Simulation summary

| Compound | Space group | System | Theory | Remark | Result | experiment |
|---|---|---|---|---|---|---|
| silver antimony sulfide | Pnma, no. 62 | (100) facet, 12.4 Å thin film | HISS | - | computed smallest direct gap 1.608 eV | bulk AgSbS2 (miargyrite, monoclinic, Cc): band gap = 1.72 eV (powder, diffuse reflectance spectroscopy) |
| magnesia | P63mc, no. 186 | (10-10) facet, 11.3 Å thin film | HSE03 | - | computed smallest direct gap 3.253 eV | bulk MgO (Fm-3m): band gap = 7.8 eV (direct) |
| NaAlPo2 | I4/mcm | - | HSE | - | computed smallest direct gap 1.405 eV; hole mass (harmonic mean over directions) 0.183 m_e | - |
| KCuH2 | C2/m, no. 12 | - | PBEsol+D3(BJ) | - | computed smallest direct gap 1.456 eV | - |
| thallium chloroplatinate | Fm-3m, no. 225 | - | HSE12s | - | computed smallest direct gap 3.138 eV | - |
| AgInSTe | Cc, no. 9 | (010) facet, 13.0 Å thin film | LDA | - | computed smallest direct gap 0.978 eV | - |
| BeZnS2 | Pna21 | (100) surface, 9.3 Å film | r²SCAN | - | computed smallest direct gap 3.760 eV | - |
| Ag2Ga2SSe3 | C2, no. 5 | (100) facet, 16.3 Å thin film | HISS | - | computed smallest direct gap 2.513 eV | - |
| bismuth selenobromide | P63mc, no. 186 | sheet, N = 3 layers | HSE12 | - | computed smallest direct gap 1.940 eV | BiSeBr (Pnma): smallest direct gap = 1.54 eV (film, room-temperature photoluminescence peak) |
| InGaNAs | R3m, no. 160 | (11-20) facet, 3.7 Å thin film | HSE | - | computed smallest direct gap 2.326 eV | - |
| Sr2AuBi | Fm-3m, no. 225 | (110) facet, 8.3 Å thin film | HSE | doubtful: the gap is so narrow that the bands may be crossed or inverted | computed smallest direct gap 0.257 eV | - |
| cadmium metagermanate perovskite | - | (001) facet, 10.5 Å thin film | LDA | - | computed smallest direct gap 1.050 eV | - |
| Sn2SSe2Te | Imm2, no. 44 | (110) facet, 5.4 Å thin film | HSE | doubtful | computed smallest direct gap 0.684 eV | - |
| calcium hexafluorotitanate | C2/m, no. 12 | (100) facet, 12.3 Å thin film | r2SCAN+rVV10 | - | computed smallest direct gap 5.177 eV | - |
| lanthanum tantalate | I41/a, no. 88 | (101) facet, 9.7 Å thin film | vdW-DF2 | - | computed smallest direct gap 3.750 eV | - |
| BiIn2GaS6 | P21/m | (010) surface, 3.8 Å film | HSE | - | computed smallest direct gap 3.428 eV | - |
| Mg2Cd3S3Te2 | R3m, no. 160 | (11-20) facet, 6.4 Å thin film | r2SCAN+D3(BJ) | - | computed smallest direct gap 2.234 eV | - |
| Pb2SeTe | P4/nmm, no. 129 | (001) facet, 12.6 Å thin film | HSE | - | computed smallest direct gap 1.092 eV | bulk PbSe0.5Te0.5 (alloy, Fm-3m): band gap = 0.3 eV (300 K, optical gap) |
| ZnHfN2 | I-42d, no. 122 | (110) facet, 6.6 Å thin film | HSE | - | computed smallest direct gap 2.203 eV | - |
| InAlSe2 | C2/c | (001) surface, 22.1 Å film | LAK | - | computed smallest direct gap 1.494 eV | - |
| Cs3BAs2 | C2/c, no. 15 | (110) facet, 6.7 Å thin film | LDA | - | computed smallest direct gap 0.870 eV | - |
| Ge2Si | P-3m1, no. 164 | (10-10) facet, 13.7 Å thick hydrogen-passivated film | HSE | - | computed smallest direct gap 1.463 eV | - |
| Ba3NF3 | P21/m, no. 11 | (010) facet, 6.0 Å thin film | r²SCAN | - | computed smallest direct gap 1.434 eV | - |
| Li2TiN2 | P-3m1, no. 164 | (11-20) facet, 9.1 Å thin film | HSE | - | computed smallest direct gap 2.657 eV | - |